First-principles data

crystal  space group  functional  remark  enthalpy of formation [eV/atom]  measured
CuPt2AgAl4  Pmmm  r²SCAN  -  -0.56  -
MgAg2ZrSe4  I-4  HSE06  -  -0.92  -
lanthanum orthophosphate  I41/a  HSE06  -  -3.19  LaPO4 (P21/c): formation enthalpy -1994 kJ/mol (powder, 298 K, oxide melt solution calorimetry)
Nb2SnVS8  Pmm2  r2SCAN-L  doubtful: it includes the strain energy of another functional's geometry  -0.83  -
RbK4CuAs2  R-3m  optB86b-vdW  doubtful: it includes the strain energy of another functional's geometry  -0.39  -
CBr2Se4  Pna21  r2SCAN+rVV10  -  0.05  -
SrSb4O6Br2  I4/mmm  r2SCAN+D3(BJ)-ATM  -  -1.58  -
Ag3NbS2Se2  Cmm2  PET-OMat-S (machine-learned potential)  -  -0.47  -
diindium tritelluride  I41md  PET-OMat-S (machine-learned potential)  -  -0.32  In2Te3 (cubic, F-43m): formation enthalpy -191.6 kJ/mol (298 K)
Ru2CoAl3  P4/mmm  HSE06  doubtful: it includes the strain energy of another functional's geometry  -0.72  -
HfRuSi  P-62m  PBEsol  -  -0.96  -
KYNiCl6  P312  PET-OMat-S (machine-learned potential)  -  -1.86  -